DFT results

Q: What does revPBE give for beryllium telluride (BeTe) (No. 216)?
A: The calculated lowest direct band-gap energy E_dir is 3.658 eV.
Experiment gives it a smallest direct gap of 4.1 eV (298 K).

Task: estimate the HSE06 hybrid DFT result for matlockite (PbFCl) (No. 129).
Answer: calculated lowest direct band-gap energy E_dir 4.628 eV
As measured, it has an optical gap of 4.59 eV (single crystal, transmission edge).